{"formula": "tetragonal F4Rb2V", "sg": "I4/mmm", "case": "+0.5% biaxial strain in the (001) plane", "xc": "HSE06", "cell volume per atom [Å³ per atom]": 17.6}
{"formula": "orthorhombic NbSi6Ta2", "sg": "C222", "xc": "TPSS", "cell volume per atom [Å³ per atom]": 14.4}
{"formula": "Tl2GeS", "sg": "I-42d", "xc": "HSE06", "cell volume per atom [Å³ per atom]": 30.2}
{"formula": "tetragonal La2MgY", "sg": "P4mm", "case": "-0.8% biaxial strain in the (001) plane", "xc": "HSE06", "cell volume per atom [Å³ per atom]": 33.4}
{"formula": "orthorhombic As3Ga4N", "sg": "Amm2", "xc": "r²SCAN", "cell volume per atom [Å³ per atom]": 19.6}
{"formula": "BaMgZn2", "sg": "Amm2", "xc": "optPBE-vdW", "cell volume per atom [Å³ per atom]": 28.3}
{"formula": "Pb2SrS3", "sg": "P-3m1", "xc": "PET-OMAD-S (machine-learned potential)", "cell volume per atom [Å³ per atom]": 26.2}
{"formula": "trigonal AgF6KZr", "sg": "P312", "xc": "HSE12+SOC", "cell volume per atom [Å³ per atom]": 19.2}
{"formula": "orthorhombic Pb3Si5", "sg": "Pmm2", "xc": "GGA-PBEsol", "cell volume per atom [Å³ per atom]": 26.4}
{"formula": "Heusler Co2ScSn", "case": "+3% biaxial strain in the (001) plane", "xc": "GGA-PBEsol", "cell volume per atom [Å³ per atom]": 14.8, "experimental value": "unstrained Co2ScSn (Fm-3m): volume 14.81 Å³/atom (diffraction)"}
{"formula": "Mg2Zr2Ag", "sg": "I4/mmm", "xc": "HSE03", "cell volume per atom [Å³ per atom]": 21.4}
{"formula": "tetragonal GeNSc2Ti", "sg": "P4/mmm", "xc": "PET-OMat-S (machine-learned potential)", "cell volume per atom [Å³ per atom]": 15.8}
{"formula": "rhombohedral BeSeTe4Zn4", "sg": "R3m", "xc": "GGA-PBEsol", "cell volume per atom [Å³ per atom]": 25.6}
{"formula": "monoclinic InN4Sc2Y", "sg": "P2/m", "xc": "rVV10", "cell volume per atom [Å³ per atom]": 12.9}
{"formula": "η-AuSn4", "sg": "Ccce", "xc": "optB86b-vdW", "cell volume per atom [Å³ per atom]": 25.6, "experimental value": "AuSn4 (Aea2): volume 24.84 Å³/atom (diffraction)"}
{"formula": "tetragonal Al2NiTa", "sg": "P4/mmm", "xc": "PET-OMat-S (machine-learned potential)", "cell volume per atom [Å³ per atom]": 14.3}